Calculated properties

Calculations on BaSrRuPbO6 in I-4, no. 82 with DFT (r2SCAN) yield a density of states within about 0.2 eV of the Fermi level of 0.187 states/eV per atom, a spin polarisation near the Fermi level of 5.15 % and a largest spin moment on one atom of 1.893 μB. With MACE-MPA-0 (machine-learned potential), we obtain for Fe2CoCu in Pmmm, no. 47 an energy of formation of 0.09 eV per atom. With LDA (VWN)+U, we obtain for a 2D sheet of cobalt chloride (CoCl2) a largest spin moment on one atom of 2.643 μB. With DFT (PBE), we obtain for Ru11Ni in Pmm2, no. 25 a density of 11.94 g/cm³, a mean distance to the nearest neighbour of 2.634 Å, a lattice constant a of 2.716 Å, a lattice constant b of 12.79 Å, a lattice constant c of 4.685 Å and a mean distance from the Ni site to its 12 nearest neighbours of 2.665 Å. Calculations on cubic LaAlO3 in Pm-3m (-3% uniaxial strain along [111]) with PET-OMAD-S (machine-learned potential) yield an energy relative to the unstrained cell of 12.98 meV/atom and a uniaxial stress, positive in tension of -12.79 GPa. Calculations on alpha-tin with DFT (PBEsol) yield a volume of 34.7 Å³ per atom. Measurements on Sn (Fd-3m) find a volume of 34.19 Å³/atom (diffraction). Calculations on V2HfSi in Fm-3m, no. 225 with MACE-MPA-0 (machine-learned potential) yield a volume of 14.9 Å³ per atom. With DFT (r2SCAN), we obtain for 4H-Si in P63/mmc a density of 2.320 g/cm³, a mean distance to the nearest neighbour of 2.352 Å, a lattice constant a of 3.838 Å, a lattice constant c of 12.61 Å and a mean distance from the Si site to its 4 nearest neighbours of 2.355 Å. Experimentally, it has a = 3.837, c = 12.586 Å (4-layer polytype, synchrotron X-ray diffraction). Experimentally, Si (phase not stated) has a density of 2.33 g/cm³ (77 K).